Computed values

ordered FeSn₀.₂₅Ge₁.₇₅ (Amm2, #38) by DFT-PBE (remark: doubtful: it includes the strain energy of another functional's geometry) => enthalpy of formation -0.03 eV atom⁻¹
K₂MnO₃ (Cmcm, #63) by DFT-r2SCAN => max. atomic spin moment ms 2.720 μ_B
NaCuCoO2 (Pnma) by PBE+U => enthalpy of formation -1.06 eV atom⁻¹
Ge₂HfSnO₆ (P4/mmm, #123) by DFT-PBE => V/N 13.5 A^3/atom
CuBiO₃ (R3̄c, #167), at 6 GPa by DFT (LDA) => V/N 12.3 A^3/atom
Bi2O2Se (I4/mmm), -4.5% uniaxial strain along [001] by PBE+D3(BJ) => calculated minimum direct band gap 1.177 eV
Li₄TaCo₃O₈ (R3̄m, #166), -4.5% uniaxial strain along [0001], other dimensions held by CHGNet 0.3.0+D3(BJ) (machine-learned potential) => strain energy Es 7.716 meV atom⁻¹, uniaxial stress σ (positive in tension) -6.424 GPa
ordered Ga₀.₅Al₀.₅As (Cm, #8), -1.5% uniaxial strain along [100] by DFT-PBEsol => calculated minimum direct band gap 1.001 eV
CoNi3GeSi3 (Pm), +3% biaxial strain in the (010) plane, other dimensions held by MACE-MPA-0 (machine-learned potential) => strain energy Es 22.06 meV atom⁻¹, average in-plane normal stress (+ tensile, − compressive) 8.839 GPa
Ge₆SiO₈ (P6₃mc, #186) by DFT-HSE06 => calculated minimum direct band gap 3.645 eV
ordered Si₀.₅Ge₂.₅N₄ (Pm, #6) by PET-OMAD-S (machine-learned potential) => V/N 12.0 A^3/atom
HfZrTiN3 (P3m1), +1.6% biaxial strain in the (0001) plane by DFT-r2SCAN => length of lattice vector a 3.209 Å, lattice parameter c 15.21 Å, ρ_calc 8.807 g/cm³, average nearest-neighbor distance 2.231 Å, smallest first-neighbour distance of nitrogen 2.177 Å, longest N–neighbour distance in the first coordination sphere 2.316 Å
FeCo₂Te₄ (C2/m, #12), at 10 GPa by WC => magnetic moment per atom 0.09 μ_B/atom
Ti₄V₃N₇ (C2/m, #12), +2% uniaxial strain along [100], other dimensions held by PET-OMAD-S (machine-learned potential) => strain energy Es 4.711 meV atom⁻¹, uniaxial stress σ (positive in tension) 8.448 GPa
CaAg₃ (I4/mmm, #139) by DFT-r2SCAN => V/N 20.4 A^3/atom
CuAu-ordered In₀.₅Ga₀.₅Sb (P4̄m2, #115) by PET-MAD-S 1.6+D3(BJ) (machine-learned potential) => second-order elastic constant C44 31.74 GPa, Voigt-Reuss-Hill Poisson ratio ν_VRH 0.279, empirically predicted hardness HV 3.604 GPa, longitudinal acoustic velocity (polycrystalline average) 3.709 km s⁻¹, vt (polycrystal) 2.053 km s⁻¹, θD^el 215.9 K
L12 FeNi₃ by DFT-PBE => magnetic moment per atom 1.18 μ_B/atom [measured: saturation moment per atom 1.22 μB (single crystal, 300 K, atomically ordered, volume magnetization)]
Gd2Pd7Si3 (P6/mmm) by PBE+U => V/N 17.6 A^3/atom
ZnGeN₂ (P2₁/c, #14) by DFT (LDA) => calculated minimum direct band gap 2.023 eV [measured: ZnGeN2 (Pna21): band gap 3.2 eV]
corundum-type Mg₄Ta₂O₉ (P3̄c1, #165), -1.2% biaxial strain in the (11-20) plane by DFT-r2SCAN => calculated band-gap energy 4.71 eV
PdAs₂ (I4/mmm, #139), +1.2% biaxial strain in the (001) plane by DFT-PBEsol => N(E) within ~0.2 eV of EF 0.409 states/eV per atom, avg. Fermi velocity vF 7.971 10⁵ m/s
ordered Ga₀.₅Al₀.₅ (P3̄m1, #164), +3.6% biaxial strain in the (0001) plane by PET-MAD-S 1.6 (machine-learned potential) => V/N 17.1 A^3/atom
ordered Sc₀.₅Ga₀.₅N (R3̄m, #166) by DFT-PBE => enthalpy of formation -0.97 eV atom⁻¹
PbGe₇ (P3m1, #156) by DFT-PBEsol => V/N 24.9 A^3/atom
Cd₂HgTe₃ (P3m1, #156) by DFT-PBE => V/N 36.1 A^3/atom
ordered K₃Ta₀.₅Nb₀.₅O₈ (C2, #5) by DFT (LDA) (remark: doubtful: it includes the strain energy of another functional's geometry) => enthalpy of formation -1.69 eV atom⁻¹
In3Ga2BN6 (P3m1), at 5 GPa by PET-OMAD-S (machine-learned potential) => V/N 12.2 A^3/atom
α-MnTe by DFT-PBE => V/N 23.2 A^3/atom [measured: volume 25.70 Å³/atom (300 K, diffraction)]
Al12Sb3PAs8 (Cm), +1.5% biaxial strain in the (001) plane by DFT-PBE => longest P–neighbour distance in the first coordination sphere 2.467 Å, strain perpendicular to the (001) plane -1.144 %
WPbSi₂O₈ (Pm, #6) by DFT-PBE (remark: doubtful) => CBM effective mass 1.53 m0
BiSe₃ (R3m, #160) by GFN1-xTB (tight binding) => V/N 22.4 A^3/atom
WS₂, 2D sheet, -0.8% biaxial strain in its plane by HSE06@PBE => calculated band-gap energy 2.45 eV